First-principles data

Within GGA-PBE, Ta5VC4 in P-3m1 (remark: doubtful: it includes the strain energy of another functional's geometry) is found to have a formation energy of -0.32 eV per atom.
zinc blende gallium phosphide was studied in GGA-PBEsol, where its shear modulus (Hill average) equals 53.05 GPa, its Young's modulus (Hill average) equals 131.6 GPa, its elastic constant C11 equals 134.1 GPa, its elastic constant C12 equals 59.85 GPa and its elastic constant C44 equals 67.40 GPa. When GaP (F-43m) is measured, the shear modulus is 56.5 GPa, the Young's modulus is 142 GPa, the C11 is 141.2 GPa (zincblende, single crystal, 300 K, n-type, 1-8e16 cm-3), the C12 is 62.53 GPa (single crystal, 300 K) and the C44 is 70.3 GPa (zincblende, 300 K).
Within PBEsol0, ScInN2 in Cm is found to have a theoretical band gap of 3.09 eV.
antimony trisulfide in R-3m (biaxial ε∥ = -1%, (0001) plane) was studied in PBE+D3, where its theoretical band gap equals 0.26 eV. As measured, unstrained Sb2S3 (Pnma) has a band gap of 1.7 eV (0 K).
Within LDA, ordered BaZr0.5Ti0.5O3 in Fm-3m (remark: doubtful: it includes the strain energy of another functional's geometry) is found to have an energy relative to the P4/mmm structure of -13.71 meV/atom.
Within PET-MAD-S 1.6 (machine-learned potential), SnGe2Si in Cm (Cm order with 62% unlike pairs) is found to have a volume of 25.0 Å³ per atom.
Ru7Ni3 in Amm2 (biaxial ε∥ = +1.6%, (100) plane) was studied in r²SCAN, where its density of states within about 0.2 eV of the Fermi level equals 1.102 states/eV per atom, its energy relative to the unstrained cell equals 11.34 meV/atom and its mean in-plane stress, positive in tension equals 8.738 GPa.
Within HSE03, FeTaSe2Te2 in P-6m2 is found to have a largest spin moment on one atom of 2.821 μB.
Within GGA-PBE, TiWRu2 in P4/mmm is found to have a formation energy of -0.27 eV per atom.
BaHf2O5 in C2/m (+0.75% uniaxial strain along [010]) was studied in GGA-PBEsol, where its longest distance from Hf to its first shell of neighbours equals 2.339 Å and its mean transverse strain equals -0.260 %.
orthorhombic barium titanate (biaxial ε∥ = -1.5%, (010) plane) was studied in GGA-PBE (remark: without LO-TO splitting), where its highest zone-center phonon equals 537 cm⁻¹. Measurements on unstrained BaTiO3 (Amm2) find a highest zone-centre phonon of 532 cm⁻¹ (Raman scattering).
Ruddlesden-Popper Sr2SnO4 in I4/mmm (-1% biaxial strain in the (001) plane) was studied in GLLB-SC, where its hole mass (harmonic mean over directions) equals 1.855 m_e.
ordered Sn0.5Ge0.5S2 in P2/m (+2.25% [010]/[001] shear strain) was studied in PET-OMat-S+D3(BJ) (machine-learned potential), where its energy relative to the unstrained cell equals 1.581 meV/atom and its shear stress equals 1.040 GPa.
SnSSe in P-3m1 (biaxial ε∥ = +1%, (0001) plane) was studied in PBE+D3(BJ), where its lowest optical phonon at the zone centre (negative if imaginary) equals 28.98 cm⁻¹.
Within SCAN, MgGeAs2 in P3m1 is found to have a density of states within about 0.2 eV of the Fermi level of 0.194 states/eV per atom and a mean Fermi velocity of 2.684 10⁵ m/s.
Within PBE+D3, ordered Sn0.75Si0.25 in P3m1 (biaxial ε∥ = -2%, (0001) plane) is found to have a volume of 30.9 Å³ per atom.
Within GGA-PBE, baddeleyite-type hafnium oxide is found to have a volume of 11.8 Å³ per atom. Measurements on it find a volume of 11.53 Å³/atom (diffraction).
Within GLLB-SC, InAl2N3 in Cmc21 (+2% biaxial strain in the (001) plane, other dimensions held) is found to have a hole mass (harmonic mean over directions) of 0.725 m_e.
Within r²SCAN, TlGa3AlP5 in R3m is found to have an electron effective mass of 0.12 electron masses.
ordered ZnS0.5Te0.5 in P3m1 was studied in HSE06@PBE, where its theoretical band gap equals 1.01 eV. In experiments on ZnS0.5Te0.5 (alloy), the band gap is 2.36 eV.
ScCuSTe in Pmm2 (-2% uniaxial strain along [001]) was studied in WC, where its theoretical band gap equals 0.00 eV.
Within GGA-PBEsol, ScGa2Al3N6 in Cm is found to have a hole mass (harmonic mean over directions) of 1.614 m_e.
Within PET-OMAD-S (machine-learned potential), HgIn in R-3m (biaxial ε∥ = -2.25%, (0001) plane) is found to have a volume of 24.1 Å³ per atom. When unstrained HgIn (R-3m) is measured, the volume is 24.12 Å³/atom (diffraction).
Within HSE06, ordered SnS0.5Se1.5 in P3m1 (pressurized to 6 GPa) is found to have a theoretical band gap of 0.65 eV.